DFT results

With PBEsol, we obtain for Te<sub>i</sub><sup>×</sup> in Sn<sub>3</sub>Y<sub>10</sub>Te<sub>3</sub> (P-62m) (32-atom cell, from the pure elements) an energy of formation of -2.18 eV.
Calculations on the Ag<sub>5</sub>ZrMg<sub>4</sub> (110) surface (P4/mmm) (6.8 Å film) with r2SCAN+SOC yield an E<sub>vac</sub> − E<sub>F</sub> of 3.92 eV.
Calculations on the GaAgMgCa (110) surface (F-43m) (12.2 Å film) with r2SCAN yield a near-Fermi-level density of states (DOS, window half-width ≈ 0.2 eV) of 0.459 states/eV per atom.
Calculations on In<sub>Hg</sub> in HgNaCsS<sub>2</sub> (Cmme) (1 in 6) with r2SCAN yield a total spin moment per cell of 1 μB and a max. atomic spin moment m<sub>s</sub> of 0.169 μB.
With PBEsol+DMFT, we obtain for Fe5Ni6Ge (Immm) a largest lasting magnetic moment of any d shell in the paramagnetic regime of 2.168 μB and a largest instantaneous d-shell magnetic moment of 2.546 μB.
Measurements on undoped CdSiP2 (I-42d) find a band gap of 2.2 eV. With r2SCAN, we obtain for N<sub>P</sub> in CdSiP<sub>2</sub> (cadmium silicon phosphide) (I-42d) (1 in 16) a computed largest energy gap near the Fermi level of 1.376 eV and a computed gap between the highest occupied and lowest unoccupied levels of 1.376 eV.
Calculations on a neutral Pt-on-Se antisite (site 7 of 9) in Pt5Se9Te (P1) (30-atom cell, from the pure elements) with rVV10 yield an energy of formation of 1.02 eV.
Calculations on Sn<sub>3</sub>In<sub>5</sub>Au<sub>2</sub>Cu<sub>2</sub> (Fmm2) with MACE-MPA-0 (machine-learned potential) yield a ΔH<sub>f</sub> of -0.10 eV/atom.
Calculations on the GdBaO<sub>2</sub> (11-20) surface (R-3m) (3.5 Å film) with PBEsol yield an E<sub>vac</sub> − E<sub>F</sub> of 2.69 eV.
With PBEsol, we obtain for the (100) surface of Cd2SnSiP4 (I-4) (5.8 Å film) a VBM depth below vacuum of 4.88 eV.
Measurements on CsH (rock-salt, Fm-3m) find a formation enthalpy of -54.2 kJ/mol (298 K). With r2SCAN, we obtain for CsH (cesium hydride) (P6<sub>3</sub>/mmc) a ΔH<sub>f</sub> of -0.26 eV/atom.
Calculations on Zn substituting for Pt (site 3 of 3) in Y2Pt3Pd3 (Pmmm) (1 in 12) with r2SCAN yield a near-Fermi-level density of states (DOS, window half-width ≈ 0.4 eV) of 0.479 states/eV per atom.